Compound  Symmetry  System  measured  Functional  Remark  Result
CsCl-type MgPd  -  (001) plane strained biaxially by +1%  -  RPBE  doubtful  ⟨v_F⟩ 6.664 10⁵ m/s; strain-induced change in total energy -1.973 meV per atom
zinc blende lead sulfide  -  -  PbS (galena, Fm-3m): density 7.58 g/cm³ (298 K, approximate)  PBEsol  -  density 5.689 g/cm³; average distance from each atom to its closest neighbor 2.831 Å; lattice parameter a 6.537 Å; minimum nearest-neighbour distance for Pb 2.831 Å
SnHfO4  Cmmm  -  -  r²SCAN  -  calculated band-gap energy 3.03 eV
ordered AlSb0.25P0.75  P-43m  -  -  PBEsol  -  density 2.983 g/cm³; average distance from each atom to its closest neighbor 2.424 Å; lattice parameter a 5.642 Å; Sb–neighbour distance averaged over the 4 closest atoms 2.575 Å; P–neighbour distance averaged over the 4 closest atoms 2.402 Å
Mg3Sb2  P-3m1  +3% biaxial strain in the (0001) plane, other dimensions held  -  PBE  -  strain-induced change in total energy 15.18 meV per atom; mean in-plane stress σ_∥ (positive = tensile) 2.784 GPa
lithium antimonide  Fm-3m  (001) plane strained biaxially by -1.6%  Li3Sb (Fm-3m): smallest direct gap 3.1 eV (film, optical)  HSE06@PBE  -  calculated minimum direct band gap 3.138 eV
cadmium zirconate  R-3  -  -  PET-OMAD-S (machine-learned potential)  -  bulk modulus 145 GPa
sodium azide  R-3m  -  -  GW (G0W0@PBEsol)  -  calculated minimum direct band gap 7.690 eV
Mg4Ag3PdSb4  P-43m  -  -  PBEsol  -  Voigt–Reuss–Hill shear modulus 28.55 GPa; Young's modulus E in the Hill approximation 75.69 GPa; max. Γ phonon freq. (computed cell) 222.4 cm-1; ΔH_mix relative to MgPdSb (F-43m) and MgAgSb (F-43m) -16.17 meV per atom; Hill-averaged Poisson ratio 0.326; aggregate compressional wave velocity V_P 4.156 km s⁻¹
ordered ScAl0.5In2.5  I4/mmm  -  -  PET-OMAD-S (machine-learned potential)  -  bulk modulus 73 GPa
rutile-type iridium oxide  -  -  -  PBEsol  -  electronic density of states near the Fermi level (within about 0.2 eV) 0.475 states/eV per atom
tetragonal lanthanum dicarbide  I4/mmm  -  -  r²SCAN  -  electronic density of states near the Fermi level (within about 0.2 eV) 0.284 states/eV per atom; ⟨v_F⟩ 8.632 10⁵ m/s